DFT results

Q: What does HSE06 give for Mg on the Li site in lithium peroxide (C2/m) (12.5% Mg doping)?
A: The theoretical maximum gap around the Fermi energy is 2.877 eV, the theoretical HOMO-LUMO gap is 2.877 eV, the total magnetization of the cell is 1 μ_B and the largest on-site spin moment is 0.501 μ_B.
In the lab, undoped LiO (P63/mmc) shows an optical gap of 3.0 eV (powder, 295 K, UV/Vis diffuse reflectance).

Task: estimate the rMS-RPBEl result for silicon carbide (P3m1).
Answer: theoretical maximum gap around the Fermi energy 1.874 eV and theoretical HOMO-LUMO gap 1.874 eV
Measurements on SiC (phase not stated) find a band gap of 2.86 eV (single crystal, 300 K, optical absorption).

Q: What does r2SCAN give for Bi on the Co site in beta-cobalt pyrophosphate (sublattice concentration 1/6)?
A: The theoretical maximum gap around the Fermi energy is 1.135 eV and the theoretical HOMO-LUMO gap is 0.000 eV.

Q: What does B3PW91 give for Ge on the Sb site (3-fold site) in orthorhombic antimony trisulfide (sublattice concentration 1/16) (remark: doubtful)?
A: The theoretical maximum gap around the Fermi energy is 1.226 eV.
Experimentally, undoped Sb2S3 (antimonite, Pnma) has a band gap of 1.7 eV.

Task: estimate the PBEsol result for O on the N site (site 3 of 6) in ScAl₂B₃N₆ (Cm) (16.7% O doping) (remark: doubtful: the moment doesn't fit the electron count, so bands are partly filled on this k-mesh).
Answer: theoretical maximum gap around the Fermi energy 1.037 eV and theoretical HOMO-LUMO gap 0.000 eV

Q: What does BLYP give for tetragonal yttrium niobate (I4₁/a)?
A: The theoretical maximum gap around the Fermi energy is 3.908 eV and the theoretical HOMO-LUMO gap is 3.908 eV.
Measurements on YNbO4 (monoclinic fergusonite, C2/c) find a band gap of 4.56 eV (powder, 300 K, diffuse reflectance).

Task: estimate the HSE06 result for a neutral native Pb interstitial in Pb₇S₃Se₄ (Cm) (supercell size: 42 atoms).
Answer: theoretical maximum gap around the Fermi energy 0.351 eV and theoretical HOMO-LUMO gap 0.132 eV

Task: estimate the GAM result for ordered In₀.₁₂₅Ga₀.₈₇₅Te₀.₁₂₅Se₀.₈₇₅ (P1).
Answer: theoretical maximum gap around the Fermi energy 0.735 eV and theoretical HOMO-LUMO gap 0.735 eV

Q: What does HSE06 give for a neutral Sb vacancy (5-fold site) in a sheet of BiSb₂GaSe₆ (supercell size: 20 atoms) (remark: doubtful)?
A: The theoretical maximum gap around the Fermi energy is 0.822 eV.

Q: What does HSE06 give for Cl substituting for S (next to 1 Ag, 2 Sc and 1 Zr) in ScAgZrS4 (Imma) (1 in 16)?
A: The theoretical maximum gap around the Fermi energy is 1.441 eV and the theoretical HOMO-LUMO gap is 0.000 eV.

Q: What does HSE06 give for a neutral Ti-on-Sn antisite defect in Ba₂TiSnO₆ (Fm3̄m) (supercell size: 40 atoms)?
A: The theoretical maximum gap around the Fermi energy is 4.411 eV and the theoretical HOMO-LUMO gap is 4.411 eV.

Q: What does LDA give for Ge₆SSe₃Te₂ (P3m1)?
A: The theoretical maximum gap around the Fermi energy is 0.398 eV and the theoretical HOMO-LUMO gap is 0.398 eV.

Task: estimate the PBE0 result for Pt substituting for Sb in Sb2Se2Te (R-3m) (1 in 26) (remark: doubtful).
Answer: theoretical maximum gap around the Fermi energy 0.934 eV and theoretical HOMO-LUMO gap 0.934 eV

Task: estimate the LC-ωPBE result for Co on the Sn site in rock-salt tin telluride (Fm3̄m) (sublattice concentration 1/16) (remark: doubtful).
Answer: theoretical maximum gap around the Fermi energy 4.678 eV
Experimentally, undoped SnTe (NaCl type, Fm-3m) has a band gap of 0.18 eV (at L).

Task: estimate the HSE06 result for TiIn₇As₅Sb₃ (Cm) (dopants on nearby sites).
Answer: theoretical maximum gap around the Fermi energy 0.236 eV, theoretical HOMO-LUMO gap 0.236 eV, total magnetization of the cell 2 μ_B and largest on-site spin moment 0.945 μ_B

Q: What does DD-r2SCANH give for a neutral Al vacancy (site 5 of 6) in Al2O3 (Pm) (30-atom cell) (remark: doubtful)?
A: The theoretical maximum gap around the Fermi energy is 4.104 eV.
Experiment gives undoped Al2O3 (α, R-3c) a band gap of 8.8 eV (direct).